HCO adsorbed on Ru(0001) precovered with 5.9 Cl per nm², 1.02 nm² cell
functional: rev-vdW-DF2
net Bader charge on the adsorbate: -0.50 e
work function change on adsorption: 0.07 eV
highest harmonic wavenumber of the adsorbate: 2874 cm-1

OH-terminated bixbyite Y2O3(111) with a bridging OH density of 3.1 nm⁻², O atom (in C5H7O2; bonded to C, and to Y of the surface; accepting an H bond from O) of reacted acetylacetone (enol) (split into C5H7O2 (on Y) and H (on O)), coverage 0.52 per nm²
functional: PBEsol ΔSCF on r2SCAN+rVV10 geometries
remark: its lab check passed, but had no case like this; other products may be lower
core-level O 1s binding energy (from the vacuum level of the adsorbate-free surface, calibrated to one measured line): 535.80 eV
core-level O 1s binding-energy shift (relative to the substrate's own line): 2.66 eV

monoclinic HfO2 (space group P21/c), Ti on Hf's site next to interstitial N, net spin 0 μB at charge -1 and 1 μB at charge -2, in a metastable form at charge -2
functional: HSE06 hybrid DFT
remark: one charge is never the lowest (negative U)
mass-weighted displacement ΔQ between the charge states (-1/-2): 4.71 amu^½ Å
largest displacement of an atom between the charge states (-1/-2): 0.62 Å

interstitial H in amorphous In-Sn oxide (In:Sn = 5:1), 155-atom sample no. 1
functional: HSE06 + transition-state theory with r2SCAN prefactors
remark: a learned potential made the glass; the activation energy is too high, to judge by measurements on In-Ga-Zn oxides
log10 of the defect's diffusivity in cm²/s (charge +1, at 100 °C): -19.3
log10 of the defect's diffusivity in cm²/s (charge +1, at 200 °C): -15.7
log10 of the defect's diffusivity in cm²/s (charge +1, at 300 °C): -13.4
log10 of the defect's diffusivity in cm²/s (charge +1, at 400 °C): -11.7

O adatom on the Mo(321) surface with an initial O areal density of 18.9 nm⁻², 1.11 nm² cell
functional: rev-vdW-DF2
remark: the surface itself rearranges; the layer rearranges into a higher form than its reference, and a lower one may exist; an adsorbed state may be short-lived; the layer has a lower arrangement that the search missed; may include a further rebuilding of the surface
net Bader charge on the adsorbate: -0.99 e
work function change on adsorption: 0.14 eV
highest harmonic wavenumber of the adsorbate: 532 cm-1

amorphous InGaZnO4 with 6.9 OH per nm², C atom (bonded to 3 H and C; one of 2 alike) of intact adsorbed ZnEt2, coverage 0.43 per nm²
functional: PBEsol ΔSCF on r2SCAN+rVV10 geometries
remark: not checked against measurements; one small patch, and a learned potential made the glass; the surface is metastable, as it has a lower form
core-level C 1s binding-energy shift (relative to C bonded to 3 H and C in gaseous ZnEt2): -1.36 eV

mono-F-terminated Ge(111), one F per top-layer Ge, etch step (*Ge)3GeF + H2O(g) → (*Ge)2GeF(OH) + *GeH (H2O breaking the Ge-Ge back bond), 1.25 nm² cell
functional: transition-state theory on HSE06-D3(BJ)//r2SCAN+rVV10
remark: r2SCAN+rVV10 missed its lab check on barriers
log10 of the rate of crossing the barrier in s⁻¹ (from the gas at 1 Torr, per free site, 25 °C): -22.8
log10 of the rate of crossing the barrier in s⁻¹ (from the gas at 1 Torr, per free site, 250 °C): -12.2
log10 of the rate of crossing the barrier in s⁻¹ (from the gas at 1 Torr, per free site, 600 °C): -6.3
log10 of the rate constant of crossing the barrier in s⁻¹ (from the adsorbed state, 25 °C): -19.2
log10 of the rate constant of crossing the barrier in s⁻¹ (from the adsorbed state, 250 °C): -5.8
log10 of the rate constant of crossing the barrier in s⁻¹ (from the adsorbed state, 600 °C): 1.3

zinc-blende InP (space group F-43m), P on In's site next to Sn on In's site, charge +1, Cs symmetry, local vibrational mode: the 6th highest of 11, mostly of atoms other than the defect's P, in a phonon gap
functional: r2SCAN meta-GGA
share of the mode's kinetic energy (on a P 2.26 Å from the defect's P, the highest in share of 3 such): 0.53
share of the mode's kinetic energy (on a P 2.26 Å from the defect's P, the 2nd highest in share of 3 such): 0.19
share of the mode's kinetic energy (on a P 2.26 Å from the defect's P, the 3rd highest in share of 3 such): 0.06
share of the mode's kinetic energy (on the defect's P): 0.03

interstitial carbon near the interfaces of SiO2 with the two polar faces of 4H-SiC (model 3), 0.6 Å into the amorphous SiO2 from interface 2, the C face, (000-1), of 4H-SiC against SiO2, bonded to 1 C + 1 O at charge +2, bonded to 1 C + 1 H + 1 O + 1 Si at charge -2
functional: TASK
remark: one site in one model; one charge is only metastable; includes a wider rearrangement of the stack; the defect moves or rebonds away from this site; the same calculation in HSE06 missed its lab check
transition level above valence band of 4H-SiC (0/-1): 3.35 eV
transition level above valence band of 4H-SiC (0/-2): 3.14 eV

theta-Al2O3, V_O center, on the O site with 3 Al neighbours at a mean 1.79 Å, net spin 0 μB at charge 0 and 1 μB at charge -1
functional: r2SCAN meta-GGA
remark: one charge would lose its carrier to a band; from an extrapolated curve; such barriers missed their lab check, and real ones can be far lower
Marcus capture barrier (electron capture at charge 0): 0.32 eV

RhAl (space group Pm-3m)
functional: PBEsol on r2SCAN geometries
formation energy: -1.09 eV per atom
expt.: formation enthalpy -212.7 kJ/mol (powder, direct synthesis calorimetry)

amorphous In-Zn oxide (In:Zn = 5:1), In atom (neighbours O at 2.15, 2.17, 2.21, 2.25 and 2.30 Å; H at 1.88 Å; nearest metal In at 3.07 Å; 1.88 Å from the defect) at an O vacancy holding one H (charge +1; as H on metal; the missing O was bonded to 3 In; nearest metals In at 1.9 Å, In at 2.0 Å, In at 2.1 Å, Zn at 3.5 Å and In at 3.5 Å)
functional: HSE06 ΔSCF on r2SCAN geometries
remark: not checked against measurements; a learned potential made the glass; without the cell's charged background, about 0.2 eV higher per unit of positive charge
core-level In 3d binding-energy shift (relative to its element's mean in the defect-free film): 0.18 eV